First-principles data

Q: What does r2SCAN give for Hf3Zr2TiAu6 [Cmm2]?
A: The volume is 19 Å³ per atom.

Task: estimate the SevenNet-l3i5 (machine-learned potential) result for NbCo6Cu5 [Cmmm].
Answer: volume 12 Å³ per atom

Q: What does r²SCAN+rVV10 give for C14H12N2O4 [P-1] (+0.8% biaxial strain in the (001) plane)?
A: The hole mass (harmonic mean over directions) is 3.589 m_e, the energy relative to the unstrained cell is 0.038 meV/atom and the mean in-plane stress, positive in tension is 0.098 GPa.

As measured, ZrMn6Ge6 (P6/mmm) has a volume of 14.27 Å³/atom (diffraction).
Task: estimate the r2SCAN result for ZrMn6Ge6 [P6/mmm, no. 191] (120° spin structure) (remark: doubtful).
Answer: volume 15 Å³ per atom

Task: estimate the HSE06 result for Ba2LaTaO6 [P21/c] (+1.2% biaxial strain in the (010) plane).
Answer: volume 16 Å³ per atom

Q: What does HSE06+D3(BJ) give for CI3F [Pnma, no. 62] (using the CBr3F cell parameters)?
A: The theoretical smallest direct gap is 2.557 eV and the hole mass (harmonic mean over directions) is 0.749 m_e.

Q: What does r²SCAN+rVV10 give for Fr2NiH4 [I4/mmm, no. 139]?
A: The mean electron mass is 0.48 electron masses.

Task: estimate the rVV10 result for C6H8P2O4S [P2_1/m, no. 11] (remark: without LO-TO splitting).
Answer: top optical phonon 3125 cm⁻¹

Task: estimate the PBEsol result for V2PtNi3 [P4/mmm, no. 123].
Answer: density of states within about 0.2 eV of the Fermi level 1.219 states/eV per atom, shear modulus (Hill average) 88.15 GPa, Young's modulus (Hill average) 235.6 GPa, elastic constant C11 407.1 GPa, elastic constant C12 131.7 GPa and elastic constant C13 187.8 GPa

Task: estimate the PBEsol0 result for La3AuO6 [P2/m, no. 10].
Answer: theoretical smallest direct gap 4.021 eV

Q: What does SCAN+rVV10 give for TiNbSb [P4/nmm]?
A: The energy of formation is -0.4 eV per atom.

Measurements on Si (Fd-3m) find a refractive index of 3.4 (rounded).
Q: What does OFR2 give for Si-V (unrelaxed symmetry: Cmcm) (remark: doubtful: differences from other cells or methods may come from unequal k-meshes, smearings or other settings)?
A: The reflectance at 589 nm is 64.16 %, the refractive index at 589 nm is 4.329 and the extinction coefficient at 589 nm is 4.463.

Q: What does N12 give for ZnInPSe [R3m, no. 160]?
A: The elastic Debye temperature is 288.6 K.

Task: estimate the PBEsol result for In2Al5As4Sb3 [R3m] (-0.75% uniaxial strain along [0001]).
Answer: energy relative to the unstrained cell 0.477 meV/atom and uniaxial stress, positive in tension -0.735 GPa

Task: estimate the r2SCAN result for ordered Cd0.5Zn0.5Se0.25Te0.75 [Pmm2, no. 25].
Answer: mean electron mass 0.10 electron masses

Task: estimate the PBEsol result for Sc2Ag5 [I4/mmm].
Answer: energy of formation -0.1 eV per atom

Q: What does r2SCAN give for BaSeCl [C2/m] (on the lattice of BaSCl)?
A: The hole mass (harmonic mean over directions) is 1.822 m_e.

Q: What does SCAN give for Mn3CoNi4 [P4/mmm, no. 123] (remark: doubtful: it includes the strain energy of another functional's geometry)?
A: The energy of formation is 0.0 eV per atom.

Task: estimate the vdW-DF2 result for ScRuAl5 [P4/mmm].
Answer: energy of formation -0.6 eV per atom

Task: estimate the HSE06 result for ordered CaMg0.5Hg0.5P2 [I-4m2, no. 119].
Answer: theoretical band gap 0.0 eV

Task: estimate the PBEsol result for V6Pt7 [R-3m, no. 166].
Answer: energy of formation -0.2 eV per atom

Task: estimate the BLYP result for Li2MgPbS4 [I-4].
Answer: energy of formation -1.0 eV per atom

Task: estimate the r²SCAN+D3(BJ) result for C15H15N3O2 [P-1, no. 2] (external pressure of 1 GPa).
Answer: mean electron mass 3.22 electron masses

Q: What does PBEsol give for FeCoPt2Ni2 [P-6m2, no. 187] (external pressure of 2 GPa)?
A: The volume is 12 Å³ per atom.

Task: estimate the MACE-MPA-0 (machine-learned potential) result for PdAuAl2 [P-3m1, no. 164].
Answer: lowest optical phonon at the zone centre (negative if imaginary) 83.94 cm⁻¹

Measurements on ZnV2O6 (C2) find an optical gap of 2.09 eV (from a Tauc plot for an indirect gap, at an unstated temperature, by diffuse reflectance, on a powder).
Task: estimate the HSE06 result for ZnV2O6 [C2, no. 5] (-2% [100] uniaxial strain).
Answer: theoretical band gap 4.1 eV

Q: What does LDA give for C10H4Cl4N2O2 [C2/c, no. 15] (external pressure of 3 GPa)?
A: The theoretical band gap is 2.2 eV.

Task: estimate the HSE06 result for Sc2Pb [P4/nmm, no. 129] (using the Sc2Sb cell parameters).
Answer: theoretical band gap 0.0 eV

Q: What does r2SCAN give for HfZrSnO6 [P3m1, no. 156]?
A: The mean electron mass is 0.76 electron masses.

Q: What does PBEsol give for Pd3Cu7 [C2/m, no. 12] (-2.4% [001] uniaxial strain)?
A: The density of states within about 0.2 eV of the Fermi level is 0.327 states/eV per atom, the energy relative to the unstrained cell is 4.911 meV/atom and the uniaxial stress, positive in tension is -5.286 GPa.

Task: estimate the AM05 result for Nb2Ta5 [R-3m, no. 166].
Answer: theoretical band gap 0.0 eV

Task: estimate the HSE06+D3 result for C3H5AuClN [P2_1/m, no. 11] (remark: doubtful).
Answer: mean electron mass 2.21 electron masses